LaBi5O9 (Cm) by r2SCAN+rVV10 => average volume per atom 17 Å³/atom
tetragonal HfTi<sub>4</sub>N<sub>4</sub> (I4/m) by DFT-r2SCAN => rigidity modulus 139 GPa, Young's modulus 351 GPa
Cs2RbErO3 (C2/m) by an optimally tuned hybrid (PBE-based) (remark: 4f levels left out) => calculated optimally tuned hybrid-functional separation between the lowest direct gap and the fundamental gap 0.00 eV, tuned fraction of short-range exact exchange 24.3 %, ⟨r²⟩ − ⟨r⟩² of the Wannier function used for tuning 1.78 Å²
cubic indium phosphide (F-43m), temperature: 300 by DFT-HSE06 => lattice thermal conductivity along the c axis at 300 K (BTE, HSE06) 81.64 W/mK; vs experimental value: thermal conductivity 0.7 W/(cm K) (zincblende, 300 K)
SmFeAl4 (P21/m) by DFT-r2SCAN => rigidity modulus 58 GPa, Young's modulus 143 GPa
cubic IrHgIn<sub>3</sub> (Pm-3m) by DFT-r2SCAN => average volume per atom 28 Å³/atom
ZnPdF6 (R-3) by rev-vdW-DF2 => average volume per atom 12 Å³/atom; vs experimental value: volume 12.10 Å³/atom (diffraction)
triclinic HgZrS<sub>2</sub> (P-1) by rev-vdW-DF2 => average volume per atom 25 Å³/atom
Ra4Al2O7 (P21/c), (100) surface by DFT-r2SCAN => surface energy 0.6 J m-2
Mn2BeB2 (Cmmm) by DFT-r2SCAN => average volume per atom 8 Å³/atom
tetragonal Gd<sub>4</sub>AsSe<sub>3</sub> (I4/mmm) by DFT-r2SCAN => ΔE<sub>f</sub> -2.0 eV per atom
Mn4Al11 (P-1) by DFT-r2SCAN => average volume per atom 14 Å³/atom; vs experimental value: volume 14.45 Å³/atom (diffraction)
tetragonal Mg<sub>5</sub>Te<sub>4</sub>S (I-4), temperature: 600, bands: hse06, doping: 20 by r2SCAN's bands fitted to HSE06's (with spin-orbit coupling) => bandgap of the input band structure (HSE06 with spin-orbit coupling, negative if the bands overlap) 3.05 eV
3R-cuprous ferrite by DFT-HSE06 => ΔE<sub>f</sub> -1.3 eV per atom; vs experimental value: formation enthalpy -127.3 kcal/mol (single crystal, 298 K)
V-phase Nb<sub>4</sub>Ni<sub>4</sub>Si<sub>7</sub> by DFT-r2SCAN => average volume per atom 13 Å³/atom
monoclinic NiVO<sub>4</sub> (C2/m) by DFT-HSE06 => average volume per atom 11 Å³/atom
tetragonal BaMn<sub>2</sub>Ge<sub>2</sub> (I4/mmm) by DFT-r2SCAN => ΔE<sub>f</sub> -0.5 eV per atom
tetragonal MgHgZn<sub>2</sub>S<sub>4</sub>(001) surface (I-4) by DFT-r2SCAN => surface energy 0.5 J m-2
trigonal Li<sub>6</sub>Sr<sub>2</sub>Mg (P-3m1) by DFT-r2SCAN => K<sub>0</sub> 15 GPa
defect chalcopyrite cadmium indium telluride by DFT-r2SCAN => average volume per atom 36 Å³/atom; vs experimental value: volume 34.10 Å³/atom (diffraction)
tetragonal Mg<sub>2</sub>ZrSn (P4/nmm) by r2SCAN+rVV10 => ΔE<sub>f</sub> -0.2 eV per atom
rhombohedral Ba<sub>3</sub>In<sub>4</sub>O<sub>9</sub> (R32) by strained cells' stresses (r2SCAN+rVV10) => longitudinal elastic constant c<sub>l</sub> (input to AMSET) 191 GPa
triclinic Hg<sub>8</sub>Bi(101) surface (P-1) by r2SCAN+rVV10 => surface energy 0.5 J m-2
orthorhombic Hf<sub>4</sub>GaC<sub>2</sub> (Cmcm) by isotropic Eliashberg theory in r2SCAN => superconducting T<sub>c</sub> within the isotropic approximation to Eliashberg theory 0.3 K
orthorhombic chromium uranate (CrUO<sub>4</sub>) (Pbcn) by DFT-r2SCAN => rigidity modulus 73 GPa, Young's modulus 194 GPa
tetragonal TbCoGa<sub>5</sub> (P4/mmm) by DFT-r2SCAN => theoretical density 7.94 g/cm³, decomposition energy (negative if stable) -2 meV atom⁻¹, density of states at the Fermi level 0.26 per eV per atom
tetragonal Mn<sub>2</sub>Ni (I4/mmm) by DFT-r2SCAN => calculated band-gap energy 0.0 eV
orthorhombic Mn<sub>3</sub>SiC (Cmcm) by DFT-r2SCAN => net magnetic moment μ 1.5 Bohr magnetons per atom
tetragonal tantalum oxyphosphate by DFT-r2SCAN => electronic contribution to the dielectric constant 3.72, minimum optical phonon frequency at q = 0 45 cm-1, ω<sub>max</sub>(Γ) with LO–TO splitting 1238 cm-1
orthorhombic MoPt<sub>2</sub>(013) surface (Immm) by r2SCAN+rVV10 => surface energy 2.8 J m-2
orthorhombic Ca<sub>2</sub>AlSi<sub>3</sub> (Imm2) by DFT-r2SCAN => rigidity modulus 37 GPa, Young's modulus 93 GPa
orthorhombic GaAlN<sub>2</sub>(120) surface (Pna2<sub>1</sub>) by r2SCAN+rVV10 => ionization potential 5.9 eV